First-principles data

With r2SCAN, we obtain for rhombohedral zinc fluosilicate in R-3 an electronic permittivity of 2.09, an ionic permittivity of 3.51, a refractive index of 1.45, a birefringence of 0.006, a reflectance below the gap of 0.033 and an electronic polarisability of 5.63 Å³ per formula unit.

Calculations on tetragonal Al1 Ga1 Mg1 O4 in P4122 with r2SCAN yield a highest phonon frequency of 808 cm-1, a highest longitudinal phonon frequency at gamma of 808 cm-1, a mean phonon frequency of 443 cm-1, a Debye temperature of the mean phonon frequency of 850 K, a widest phonon gap of 0 cm-1 and a zero point energy of 82.4 meV/atom.

With r2SCAN, we obtain for orthorhombic Ba1 Cu1 Sn2 in Cmcm an electron phonon coupling lambda of 0.47, a three lowest branches share of lambda of 31 %, a superconducting temperature of 0.50 K, a superconducting temperature anisotropic of 0.55 K, a superconducting temperature by McMillan's formula of 0.56 K and a superconducting temperature by Allen and Dynes formula of 0.57 K.

Calculations on rhombohedral Cr2 O6 Sc1 Y1 in R3 with r2SCAN+U and HSE06 (remark: signs depend on the cell's orientation) yield a piezoelectric stress coefficient (e11) of -0.34 C/m², a piezoelectric stress coefficient (e14) of 0.06 C/m², a piezoelectric stress coefficient (e15) of -0.10 C/m², a piezoelectric stress coefficient (e22) of 0.31 C/m², a piezoelectric stress coefficient (e31) of -0.28 C/m² and a piezoelectric stress coefficient (e33) of -2.11 C/m².

Calculations on holes in orthorhombic calcium dihydride with r2SCAN+SOC yield a Seebeck coefficient at 900 K (doping 1e+18 per cm³) of 780 μV/K, a Seebeck coefficient at 900 K (doping 1e+19 per cm³) of 582 μV/K, a Seebeck coefficient at 900 K (doping 1e+20 per cm³) of 384 μV/K and a Seebeck coefficient at 900 K (doping 1e+21 per cm³) of 190 μV/K.

Calculations on electrons in tetragonal In1 P1 Pd5 in P4/mmm with r2SCAN+SOC (remark: The undoped crystal's own electrons and holes change the coefficient by 10 μV/K or more up to 10²¹ per cm³ at 300 K, up to 10²¹ at 600 K and up to 10²¹ at 900 K, and the second set's often at heavier doping and lower temperature too. Those values hang on the overlap, and on giving electrons and holes the same relaxation time. r2SCAN can close a real gap) yield a highest power factor over relaxation time (300 K) of 0.069 ×10¹⁰ W/(m K² s), a highest power factor over relaxation time (600 K) of 0.64 ×10¹⁰ W/(m K² s) and a highest power factor over relaxation time (900 K) of 2.5 ×10¹⁰ W/(m K² s).

Calculations on monoclinic silver antimony disulfide in C2/c (T = 300 K) with r2SCAN yield a lattice thermal conductivity of 0.74 W/(m K), an isotopically pure lattice thermal conductivity of 0.74 W/(m K), a lattice thermal conductivity in 100 nm grains of 0.59 W/(m K), a lattice thermal diffusivity of 0.46 mm²/s, an isochoric heat capacity of 1.60 MJ/(m³ K) and a heat capacity weighted anharmonic linewidth percent of frequency of 3.7. In the lab, AgSbS2 (alloy, Fm-3m) shows a thermal conductivity of 0.4 W/(m K) (300 K).

Calculations on CaCuP2O7 in P21/c (at 600 K) with r2SCAN yield a lattice thermal conductivity of 1.7 W/(m K), an isotopically pure lattice thermal conductivity of 1.7 W/(m K), a lattice thermal conductivity in 100 nm grains of 1.6 W/(m K), a lattice thermal diffusivity of 0.55 mm²/s, an isochoric heat capacity of 3.05 MJ/(m³ K) and a heat capacity weighted anharmonic linewidth percent of frequency of 4.3.

With r2SCAN, we obtain for Ba5Nb2O10 in Cmc21 (remark: has imaginary modes; without LO-TO splitting) a highest zone-center phonon of 790 cm-1.

With r2SCAN, we obtain for black sodalite (Na4Al3Si3O12) a vibrational free energy (50 K) of 85 meV/atom, a vibrational free energy (100 K) of 83 meV/atom, a vibrational free energy (200 K) of 75 meV/atom, a vibrational free energy (298 K) of 59 meV/atom, a vibrational free energy (600 K) of -19 meV/atom and a vibrational free energy (1000 K) of -175 meV/atom.

With r2SCAN, we obtain for cubic Ge1 In7 O8 Rh1 in F-43m a mean longitudinal polar phonon of 51 meV.

Calculations on orthorhombic Bi1 Ga1 Se5 Sr2 in Cmc21 with r2SCAN+rVV10 yield a highest phonon frequency of 284 cm-1, a highest longitudinal phonon frequency at gamma of 284 cm-1, a mean phonon frequency of 123 cm-1, a Debye temperature of the mean phonon frequency of 236 K, a widest phonon gap of 20 cm-1 and a zero point energy of 22.9 meV/atom.